{"formula": "LiGaSe2", "sg": "P-4m2", "xc": "r2SCAN", "calculated Eg [eV]": 1.80, "expt.": "LiGaSe2 (Pna21): band gap 3.13 eV (295 K, optical transmittance)"}
{"formula": "Ga2V2O7", "sg": "C2/m", "case": "(010) surface, 4.3 Å film", "xc": "PBEsol", "calculated Eg [eV]": 0.00}
{"formula": "ordered Cd0.8Zn0.2S0.2Te0.8", "sg": "R3m", "xc": "r2SCAN", "calculated Eg [eV]": 0.77}
{"formula": "Rh2Co5RuNi4", "sg": "Cm", "xc": "SOGGA", "calculated Eg [eV]": 0.00}
{"formula": "La2CoCuO6", "sg": "R-3", "case": "(11-20) slab, film 10.9 angstroms in thickness", "xc": "r2SCAN+rVV10", "remark": "doubtful", "calculated Eg [eV]": 0.26}
{"formula": "Ba4Li3AgHf2S10", "sg": "P1", "xc": "HSE06", "calculated Eg [eV]": 1.71}
{"formula": "FeIr3Zn2", "sg": "Cmmm", "case": "(010) surface, 19.0 Å film", "xc": "HSE06", "calculated Eg [eV]": 0.00}
{"formula": "NbW", "sg": "Amm2", "case": "(110) surface, 8.3 Å film", "xc": "HSE06", "calculated Eg [eV]": 0.00}
{"formula": "Zr6MoRh", "sg": "I4/mmm", "case": "(100) slab, film 4.6 angstroms in thickness", "xc": "HSE06", "calculated Eg [eV]": 0.00}
{"formula": "Rb2YScS4", "case": "(11-20) surface slab, thickness: approx. 8 Å", "xc": "HSE12", "calculated Eg [eV]": 3.65}
{"formula": "Ru2RhAl3", "sg": "P-3m1", "case": "(10-10) slab, film 14.6 angstroms in thickness", "xc": "HSE12s", "calculated Eg [eV]": 0.00}
{"formula": "Zr2NbSi2", "sg": "P4/mbm", "case": "(100) slab, film 10.3 angstroms in thickness", "xc": "PBEsol", "calculated Eg [eV]": 0.00}
{"formula": "BaRuPtO6", "sg": "P312", "case": "(11-20) slab, film 5.3 angstroms in thickness", "xc": "PBEsol", "remark": "doubtful: the gap is so narrow that the bands may be crossed or inverted", "calculated Eg [eV]": 0.08}
{"formula": "Zr6C5O", "sg": "C2/m", "case": "(010) slab, film 9.9 angstroms in thickness", "xc": "HSE06", "calculated Eg [eV]": 0.00}
{"formula": "CoGe", "sg": "Pnma", "case": "(001) slab, film 6.0 angstroms in thickness", "xc": "PBEsol+DMFT", "calculated Eg [eV]": 0.00, "expt.": "bulk CoGe (P213): band gap 0 eV (metallic, no gap)"}
{"formula": "VRh5", "sg": "Cmmm", "case": "(010) slab, film 22.5 angstroms in thickness", "xc": "HSE06", "calculated Eg [eV]": 0.00}